First-principles data

Formula	Symmetry	Case	Method	Remark	Calculated min. direct gap [eV]	measured
monoclinic TaNb5N6	Cm	-	r²SCAN	-	0.852	-
monoclinic SnGe3S2Se2	Pm	-	PBE0@PBE	-	2.078	-
MgGeN2	P3m1	-	GW (G0W0@PBE)	-	1.299	MgGeN2 (Pna21): band gap 4.28 eV (film, optical transmittance)
trigonal ordered Sn0.2Si0.8C	P3m1	-	HSE06@PBE	-	3.198	-
trigonal ordered Si0.5Ge0.5	P3m1	ε_biax = +2% in the (10-10) plane, all other strains zero	PBEsol0	-	1.885	-
Ga2AlP3	I-4m2	+2% biaxial strain in the (110) plane	GW (G0W0@PBE)	-	2.471	-
orthorhombic In2GaP3	Imm2	+1.5% axial strain in the [100] direction	PBE+SOC	-	1.021	-
tetragonal SrCaZrTiO6	P-42c	+2% axial strain in the [001] direction	LDA	-	2.816	-
orthorhombic Ca2HfSnO6	Amm2	-	r2SCAN0	-	6.077	-
SnSe	-	2D form, lattice parameters set to GeSe values	HSE06@PBE	-	1.648	-
AlBNAs	P-6m2	on the lattice of AlBNP	r2SCAN0	doubtful: the k-mesh, or the interpolation on it, may be too coarse	1.706	-
2H-MoTe2	-	pressure: 1.5 GPa	GGA-PBEsol	-	1.041	MoTe2 (P63/mmc): smallest direct gap 1.06 eV (roughly, as the A exciton's energy, at an unstated temperature, by spectroscopic ellipsometry, on exfoliated multilayer flakes)
rhombohedral InGa3Al2N6	R3	-	LAK	-	2.861	-
InAlAsBi	R3m	on the lattice of InAlAsSb	PBE0	-	0.732	-
triclinic VAsO5	P-1	-	r2SCANh	-	2.486	-
trigonal ordered Mg0.5Cd0.5Te	P3m1	(0001) biaxial strain, ε = +0.75%	r²SCAN	-	1.876	-
tetragonal MgPbO2	P4mm	-	PBE0@PBE	-	3.919	-
orthorhombic TiSnO4	Pnc2	-	GGA-PBE	-	2.843	-
In4Se3S	P3m1	-	PBE+D3(BJ)	-	0.446	-
rhombohedral ordered Mg0.8Zn0.2O	R-3m	-	vdW-DF	-	3.803	-
edgarbaileyite (Hg6Si2O7)	-	-0.8% axial strain in the [100] direction	HSE06@PBE	-	2.562	-
ordered InSe0.5S0.5	-	2D form	HSE06	-	2.753	-
orthorhombic InGaAlN3	Cmc2_1	-	PW91	-	1.468	-
BAlP2	P-4m2	+3% shear strain between [110] and [001]	GGA-PBEsol	-	0.569	-